Within mBEEF, BaAu2GaGe (I-4m2) is found to have an average volume per atom of 23 A^3/atom.
In experiments on unstrained GaN (P63mc), the volume is 11.52 Å³/atom (diffraction). zinc-blende GaN (F-43m) (-1.5% uniaxial strain along [111]) was studied in MS-B86bl, where its average volume per atom equals 11 A^3/atom.
ZrGe (P63/mmc) was studied in OFR2, where its average volume per atom equals 21 A^3/atom.
Within GFN1-xTB (tight binding), In3BP3As (Amm2) is found to have an average volume per atom of 23 A^3/atom.
Measurements on As2S3 (P21/c) find a volume of 23.14 Å³/atom (diffraction). As2S3 (Pnma) was studied in rVV10, where its average volume per atom equals 23 A^3/atom.
LaYCuZn (F-43m) was studied in HSE06, where its average volume per atom equals 24 A^3/atom.
Within r2SCAN, Zr3Ru3Ir3AlIn2 (Imm2) is found to have an average volume per atom of 16 A^3/atom.
Within PBEsol, SiTe2 (I-42d) is found to have an average volume per atom of 32 A^3/atom.
Be2Zn2TeSe3 (Pm) ((100) in-plane biaxial strain of -1%) was studied in HSE06, where its average volume per atom equals 21 A^3/atom.
Pb4SSe2Te (P2/m) ((001) in-plane biaxial strain of +0.8%) was studied in optB88-vdW, where its average volume per atom equals 31 A^3/atom.
RbTlBa2Br6 (R3) was studied in PET-OMat-S (machine-learned potential), where its average volume per atom equals 46 A^3/atom.
B4PAs2Sb (R3m) ((11-20) in-plane biaxial strain of +1%) was studied in PBEsol, where its average volume per atom equals 14 A^3/atom.
Within r2SCAN, BaSrCu2Sb2 (Imm2) is found to have an average volume per atom of 28 A^3/atom.
Within HISS, SrNiP (P-6m2) is found to have an average volume per atom of 20 A^3/atom.
Within PET-OMat-S (machine-learned potential), SrMg3S4 (P4/mmm) is found to have an average volume per atom of 21 A^3/atom.
MgHg4STe4 (Imm2) (-3% [001] uniaxial strain) was studied in PBEsol, where its average volume per atom equals 32 A^3/atom.
In experiments on AlN (P63mc) at ambient pressure, the volume is 10.43 Å³/atom (diffraction). AlN (Fm-3m) (at 5 gigapascals) was studied in AM05, where its average volume per atom equals 8 A^3/atom.
LaCeIr2Ga6 (Amm2) (-1% biaxial strain in the (001) plane) was studied in SOGGA, where its average volume per atom equals 19 A^3/atom.
LiNbO3-type ZnTiO3 (R3c) was studied in PET-OMAD-S+D3(BJ) (machine-learned potential), where its average volume per atom equals 10 A^3/atom.
GaB2NAs2 (P3m1) was studied in HSE06, where its average volume per atom equals 13 A^3/atom.
As measured, SbBiO4 (C2/c) has a volume of 12.86 Å³/atom (293 K, diffraction). kyawthuite (SbBiO4) was studied in PBEsol, where its average volume per atom equals 13 A^3/atom.
Within PBEsol, Sr3PdAs4 (Immm) (-1.2% biaxial strain in the (001) plane) is found to have an average volume per atom of 26 A^3/atom.
Within SevenNet-0 (machine-learned potential), LuNbO4 (Cmcm) is found to have an average volume per atom of 16 A^3/atom.
Hf2PtPd (Amm2) was studied in r2SCAN, where its average volume per atom equals 19 A^3/atom.
TiPtNiZn (I-4m2) (-1.5% [100] uniaxial strain) was studied in LDA, where its average volume per atom equals 13 A^3/atom.
Hg3SeTe2 (P6_3mc) was studied in r2SCAN, where its average volume per atom equals 34 A^3/atom.
In experiments on unstrained PbS (Fm-3m), the volume is 25.86 Å³/atom (120 K, diffraction). Within PBEsol, galena (PbS) (Fm-3m) (+1% [110] uniaxial strain) is found to have an average volume per atom of 26 A^3/atom.
AgInSb2 (Pmm2) was studied in PBEsol, where its average volume per atom equals 24 A^3/atom.
half-Heusler ZrRuTe was studied in PET-OMat-S (machine-learned potential), where its average volume per atom equals 21 A^3/atom.
Within HSE12, Y2CuNi (P4/mmm) is found to have an average volume per atom of 20 A^3/atom.
Within LDA, Sc3SeP2 (Immm) is found to have an average volume per atom of 18 A^3/atom.
ZrTiSi2O8 (I-4m2) was studied in PBEsol, where its average volume per atom equals 10 A^3/atom.